Simulation summary

Y3Pt4Ge6 (P2_1/m), (001) slab by DFT-r2SCAN → r2SCAN E_ads(H2, molecular) -0.18 eV
FeVTe2 (P2_1/c) by r2SCAN+rVV10 → ρ 6.32 g/cm3, formation energy ΔE_cp relative to the most competing phases 49 meV atom⁻¹, cohesive energy per atom 4.08 eV atom⁻¹
Cs2GeCl6 (Fm-3m) by r2SCANh → magnetic moment per atom 0.00 μB/atom
FeAlSi (I4mm), (100) surface by DFT-r2SCAN → r2SCAN E_ads(NH3, molecular) -0.86 eV
ZrWSi (Pnma), (101) slab by DFT-PBEsol → surface formation energy 2.52 J/m2
Ag2MgGeS4 (I-4) by DFT-r2SCAN → calculated lowest direct bandgap 1.72 eV
SrCaGe (Pnma) by DFT-r2SCAN → shear modulus of elasticity 24 GPa, Young's modulus of elasticity 60 GPa
La2ZnO4 (P42/ncm) by the study of doping limits (r2SCAN, against HSE06's band edges) → p-type doping limit relative to the valence band maximum -0.21 eV
Pb2MnTeO6 (Fm-3m) by r2SCAN+U (remark: with spin-orbit coupling) → formation energy ΔE_cp relative to the most competing phases 37 meV atom⁻¹
Sr2BiO4 (Pbam) by DFT-r2SCAN → ΔE_f -2.25 eV atom⁻¹
Cu2ZnGeTeSe3 (P1) by DFT-HSE06 → calculated lowest direct bandgap 0.97 eV, calculated band gap including spin-orbit coupling 0.85 eV
monoclinic ferric arsenate (P2_1/c) by r2SCAN+U → ΔE_f -1.54 eV atom⁻¹; vs experimental value: formation enthalpy = -899 kJ/mol (298.15 K, calorimetry)
ordered K1.5Na0.5WO4 (C2/c) by r2SCAN+rVV10 → magnetic moment per atom 0.00 μB/atom
KBaVS4 (Pnma) by r2SCAN+rVV10 → atomic volume 26.4 A^3/atom
langasite Ba3Fe3NbSi2O14 by r2SCAN+U → noncollinear (NCL) energy gain ΔE vs. the lowest collinear (CL) state 1.6 meV per magnetic atom, non-collinear energy gain ΔE at fixed cell and atomic positions 2.0 meV per magnetic atom, energy lowering from the trial's own spin structure to the most stable one found, whether collinear or non-collinear 2.8 meV per magnetic atom, E_FM − E_min (minimum over collinear and non-collinear orders) 24 meV per magnetic atom
Y6Ir2O (C2/m) by DFT-r2SCAN → magnetic moment per atom 0.00 μB/atom
Nb2CH2 (P-3m1) by DFT-r2SCAN → ρ 7.14 g/cm3, formation energy ΔE_cp relative to the most competing phases -10 meV atom⁻¹, cohesive energy per atom 5.51 eV atom⁻¹, N(E_F) 0.36 per eV per atom
YPd2Al (P6_3/mmc), (10-13) slab by DFT-r2SCAN → surface formation energy 1.36 J/m2
PtSe (R-3m) by r2SCAN+rVV10 → ρ 11.58 g/cm3, formation energy ΔE_cp relative to the most competing phases 65 meV atom⁻¹, cohesive energy per atom 4.73 eV atom⁻¹, N(E_F) 0.51 per eV per atom
pyrite-type SnN2 by the study of doping limits (r2SCAN, against HSE06's band edges) → E_C − E_F at the n-type doping limit 0.32 eV, p-type doping limit relative to the valence band maximum -0.43 eV, minimum of the electron and hole doping limits -0.43 eV
Sr6Nb2O11 (P1), (001) surface by DFT-r2SCAN (remark: may be polar) → surface formation energy 1.22 J/m2
Cu2GeTe2S (Cmc2_1) by HSE06+D3 → atomic volume 22.8 A^3/atom
K2NiF4-type La2NiO4 by DFT-r2SCAN → ρ 7.09 g/cm3, formation energy ΔE_cp relative to the most competing phases -1 meV atom⁻¹, cohesive energy per atom 6.38 eV atom⁻¹; vs experimental value: La2NiO4 (Fmmm): density = 7.02 g/cm³ (powder, 298 K, from literature cell parameters, X-ray density)
CaYRuH6 (F-43m) by DFT-r2SCAN → shear modulus of elasticity 43 GPa, Young's modulus of elasticity 109 GPa